Calculated properties

Calculations on NiAu3In8 (Pm-3m, no. 221) with DFT (r2SCAN) yield a mean density of states in a window of roughly ±0.4 eV centred on EF of 0.350 states/eV per atom and a max. Γ phonon freq. (computed cell) of 185.6 1/cm.

Calculations on CaC2-III with DFT (r2SCAN) (remark: without LO-TO splitting) yield a highest Γ-point phonon frequency of 1931 1/cm. In the lab, CaC2 (I4/mmm) shows a highest zone-centre phonon of 1860 cm⁻¹ (powder).

With DFT (r2SCAN), we obtain for LiCd2AlO4 (I-42m, no. 121) a formation energy per atom of -2.01 eV per atom.

With DD-r²SCANH, we obtain for pyrochlore-type Sc2Si2O7 (under 4 GPa) a calculated Eg (direct) of 6.897 eV.

Calculations on InGaAlN3 (P63mc, no. 186) with PET-MAD-S 1.6 (machine-learned potential) yield an elastic stiffness c44 of 72.06 GPa, a polycrystalline Poisson's ratio ν (Hill average) of 0.286, an empirically estimated Vickers hardness of 13.44 GPa, a longitudinal wave speed cL in a polycrystal of 7.236 km/s, a transverse elastic wave velocity in the polycrystal of 3.963 km/s and a Debye temperature from elastic wave velocities of 568.7 K.

With GLLB-SC, we obtain for B3N2P (I-4m2) (remark: doubtful) a hole effective mass (harmonic mean over directions) of 0.422 m_0.

Calculations on ordered In0.5Ga0.25Al0.25As (I-4, no. 82) with DFT (r2SCAN) yield a D_calc of 5.106 g/cc, an average distance from each atom to its closest neighbor of 2.506 Å, a lattice parameter along the a axis of 5.896 Å, a cell parameter along the c axis of 11.71 Å and a mean distance d_avg of the 4 nearest atoms from the As site of 2.550 Å.

Calculations on Hf2Ga (I4/mmm, no. 139) with N12 yield a lowest optical-branch frequency at the BZ center (negative for an imaginary mode) of 139.7 1/cm.

With HISS, we obtain for Mo2ZrN (Cmmm, no. 65) (remark: without LO-TO splitting) a highest Γ-point phonon frequency of 570 1/cm.

Calculations on ordered LiZnAs0.5P0.5 (Cm, no. 8) (-1.2% axial strain in the [100] direction) with DFT (PBEsol) (remark: without LO-TO splitting) yield a highest Γ-point phonon frequency of 339 1/cm.

Calculations on ordered Mg0.2Zn0.8Se0.2Te0.8 (Imm2, no. 44) with PET-OMat-S (machine-learned potential) yield a bulk elastic modulus of 42 GPa.

With HISS, we obtain for ZnGa2S2Te2 (C2, no. 5) a Debye temperature from elastic wave velocities of 263.6 K.

With PET-MAD-S 1.6+D3(BJ) (machine-learned potential), we obtain for In3Ga3Sb4As2 (P3m1, no. 156) a bulk elastic modulus of 51 GPa.

With hybrid DFT (HSE06), we obtain for Al2PSb (R3m) (-4.5% biaxial strain in the (10-10) plane) a calculated bandgap of 0.47 eV.

Calculations on Ba2OsBiO6 (R-3, no. 148) (+0.75% axial strain in the [1-100] direction) with SOGGA (remark: not the ground state) yield an average volume per atom of 15.1 Å³/atom.

Calculations on Ti3Mg5 (Pmmm, no. 47) with MACE-MPA-0 (machine-learned potential) yield a G_VRH of 23.29 GPa, a VRH Young's modulus of 61.79 GPa, a polycrystalline Poisson's ratio ν (Hill average) of 0.326, a longitudinal wave speed cL in a polycrystal of 5.736 km/s, a transverse elastic wave velocity in the polycrystal of 2.913 km/s and a Debye temperature from elastic wave velocities of 357.8 K.

Calculations on Mo6CuAg (Pm-3) with BEEF-vdW yield a formation energy per atom of 0.31 eV per atom.

With r²SCAN+D3(BJ)-ATM, we obtain for ScPd2Ga (P63/mmc, no. 194) a formation energy per atom of -0.88 eV per atom.

With r²SCAN+rVV10, we obtain for LaNiO3 (Imma, no. 74) a formation energy per atom of -2.53 eV per atom.

With hybrid DFT (HSE06), we obtain for ordered MgHf0.5Ti0.5O3 (R3, no. 146) a calculated bandgap of 5.38 eV.

Calculations on ordered Ca2NCl0.5I0.5 (R-3m, no. 166) (under biaxial strain of -2.4% in the (11-20) plane) with GAM yield an average volume per atom of 21.1 Å³/atom.

Calculations on ordered Sn0.75Ge0.25O2 (R-3, no. 148) with DFT (r2SCAN) yield a lattice parameter along the a axis of 6.998 Å, a cell parameter along the c axis of 8.841 Å, a D_calc of 7.396 g/cc and an average distance from each atom to its closest neighbor of 1.968 Å.

Calculations on ordered CdTe0.75S0.25 (P-43m, no. 215) with SCAN+rVV10 yield a formation energy per atom of -0.50 eV per atom.

With DFT (r2SCAN), we obtain for NaLiCdO2 (P3m1) (+3% biaxial strain in the (11-20) plane) (remark: without LO-TO splitting) a highest Γ-point phonon frequency of 495 1/cm.